First-principles data

Co4HfZrSi4 (space group Cmmm)
functional: MACE-MPA-0 (machine-learned potential)
volume per atom: 13.5 A^3/atom

Ag3Ca3As2P (space group P-6)
functional: PET-MAD-S 1.6 (machine-learned potential)
volume per atom: 20.8 A^3/atom

TiAg2Cs2Te4 (space group P4_2/mcm)
functional: PET-OMat-S+D3(BJ) (machine-learned potential)
volume per atom: 34.5 A^3/atom

HfTaCN (space group R3m)
functional: GGA-PBEsol
volume per atom: 11.2 A^3/atom

CdPb3Se2Te2 (space group C2/m)
functional: GGA-PBEsol
volume per atom: 29.2 A^3/atom

L12 PtPd3 (space group Pm-3m)
functional: MACE-MPA-0 (machine-learned potential)
volume per atom: 15.4 A^3/atom

LiSbSeS (space group Pm)
functional: PET-OMat-S (machine-learned potential)
volume per atom: 23.3 A^3/atom

beta-cristobalite silica (space group I-42d)
functional: GGA-PBEsol
volume per atom: 15.2 A^3/atom
measured: SiO2 (P3221): volume 12.54 Å³/atom (diffraction)

TiSiO4 (titanium orthosilicate) (space group F-43m)
functional: GGA-PBEsol
volume per atom: 20.5 A^3/atom

Al3Ga3As5P (space group Cm)
functional: GFN1-xTB (tight binding)
volume per atom: 22.6 A^3/atom

InAl2P3 (space group P3m1)
functional: rVV10
volume per atom: 20.1 A^3/atom

Mg2Au3 (space group P-3m1)
functional: GGA-PBEsol
volume per atom: 19.6 A^3/atom

NiAgIn4 (space group I422)
functional: GGA-PBE
volume per atom: 21.1 A^3/atom

LaTh3Zn2 (space group Fmm2)
functional: GGA-PBEsol
volume per atom: 25.9 A^3/atom

GeSn4SiN8 (space group Pm)
functional: PET-OMat-S (machine-learned potential)
volume per atom: 15.2 A^3/atom

Si2CGe (space group R3m)
functional: MACE-MPA-0 (machine-learned potential)
remark: doubtful: it relaxed to a cell whose proportions differ from the given one's by over 8%
volume per atom: 14.8 A^3/atom

WLiO3 (space group R-3c)
functional: r²SCAN
volume per atom: 10.4 A^3/atom

Bi2Te2Se (space group R-3m)
functional: PBE+D3(BJ)
volume per atom: 31.7 A^3/atom

NiPd3 (space group Pm-3m)
functional: r²SCAN
remark: doubtful
volume per atom: 14.0 A^3/atom

NbHfC2 (space group Pmmn)
functional: SevenNet-l3i5 (machine-learned potential)
volume per atom: 12.0 A^3/atom

Al2NAs (space group P3m1)
functional: r²SCAN
volume per atom: 15.9 A^3/atom

AlAg (space group I4_1/amd)
functional: GGA-PBE
volume per atom: 17.0 A^3/atom
measured: AlAg (R-3m): volume 17.18 Å³/atom (diffraction)

AlSc3N4 (space group C2/m)
functional: DFT-LDA
volume per atom: 10.2 A^3/atom

Zn4Hg2CdBeSe4Te4 (space group Fmm2)
functional: GGA-PBEsol
volume per atom: 26.5 A^3/atom